Simulation summary

* monoclinic copper metasilicate (space group Cm, #8): PBEsol cell volume per atom 9.7 Å³/atom [experiment: CuSiO3 (R-3): volume = 15.50 Å³/atom (diffraction)]
* Co3Si (space group P63/mmc), (0001) surface, 7.8 Å film: WC (remark: doubtful: it includes the strain energy of another functional's geometry) surface energy per unit area 2.52 J/m2
* orthorhombic InAl$_{2}$P$_{2}$As(100) surface (space group Imm2, #44), 8.0 Å slab: r2SCAN+D3(BJ) conduction band minimum below the vacuum level 4.09 eV
* orthorhombic NbW$_{3}$Se$_{8}$ (space group Pmm2, #25), neutral V$_\text{Se}$ (site 1 of 4), supercell size: 24 atoms: r2SCAN+rVV10 N(E) within ~0.4 eV of E$_{F}$ 0.284 states/eV per atom
* monoclinic MnSb$_{4}$ (space group C2/m, #12): PBE cell volume per atom 27.6 Å³/atom
* C40 chromium disilicide (space group P6$_{2}$22, #180): PBE cell volume per atom 11.9 Å³/atom [experiment: volume = 12.02 Å³/atom (diffraction)]
* monoclinic TiTaGeSi$_{3}$(100) surface (space group C2, #5), 4.3 Å slab: RPBE N(E) within ~0.2 eV of E$_{F}$ 0.486 states/eV per atom
* alpha-Zr (space group P63/mmc), (10-10) surface, 8.3 Å film: PBE work function 4.53 eV [experiment: Zr (P63/mmc): work function = 4.1 eV (thermionic emission)]
* monoclinic YSc$_{2}$In$_{2}$N$_{5}$ (space group Cm, #8), neutral V$_\text{Sc}$ (site 2 of 2), supercell size: 30 atoms: PBEsol (remark: doubtful: the moment doesn't fit the electron count, so bands are partly filled on this k-mesh) M$_{tot}$ per cell 1.596 Bohr magnetons, largest local magnetic moment (spin contribution) 0.198 Bohr magnetons
* TiWCP (space group R3m), (11-20) surface, 7.8 Å film: PBE (remark: doubtful: it includes the strain energy of another functional's geometry) surface energy per unit area 2.12 J/m2
* MoOs (space group P-6m2), (11-20) surface, 6.9 Å film: PBE (remark: doubtful: it includes the strain energy of another functional's geometry) surface energy per unit area 3.05 J/m2
* trigonal HfZr$_{2}$N$_{3}$(10$\bar{1}$0) surface (space group P$\bar{3}$m1, #164), 11.1 Å slab: LDA (remark: doubtful: it includes the strain energy of another functional's geometry) surface energy per unit area 3.13 J/m2
* trigonal iridium ditelluride (space group P$\bar{3}$m1, #164), freestanding sheet, 3 ML: PBE N(E) within ~0.2 eV of E$_{F}$ 0.714 states/eV per atom
* trigonal InAl$_{3}$N$_{4}$ (space group P3m1, #156), Zn$_\text{Al}$ (site 1 of 3), 1 out of 12: r2SCAN substitution energy 4.46 eV
* AsP (space group Cmc21): PBE+D3(BJ) (remark: doubtful) alloy formation energy referenced to the Cmce phases of phosphorus and arsenic 47.29 meV per atom
* trigonal Ga$_{2}$AlN$_{3}$ (space group P3m1, #156), neutral Ga$_\text{i}$, supercell size: 36 atoms: PBE+D3 M$_{tot}$ per cell 1 Bohr magnetons, largest local magnetic moment (spin contribution) 0.170 Bohr magnetons